Calculated properties

compound & space group & case & expt. & functional & result \\
\hline
L10 FePd & P4/mmm & - & - & r2SCAN & theoretical density 9.84 g/cm3; decomposition energy ΔE$_{d}$ (compound minus competing phases) 2 meV/atom; atomization energy per atom 4.50 eV per atom; total DOS at the Fermi energy 0.61 per eV per atom \\
Sn$_{2}$RhScLi$_{4}$ & R3m, rhombohedral & - & - & r2SCAN & ΔH$_{f}$ -0.6 eV per atom \\
Li$_{6}$KAsSe$_{2}$ & R-3m, rhombohedral & start: r²SCAN & - & G0W0 from r2SCAN & smallest direct quasiparticle gap from G0W0 on top of r2SCAN 3.33 eV; minimum direct gap minus fundamental gap from G0W0 on top of r2SCAN 0.04 eV \\
B-gadolinium sesquioxide & - & - & bulk modulus = 114 GPa (powder, sonic resonance) & r2SCAN+rVV10 & bulk modulus B 149 GPa \\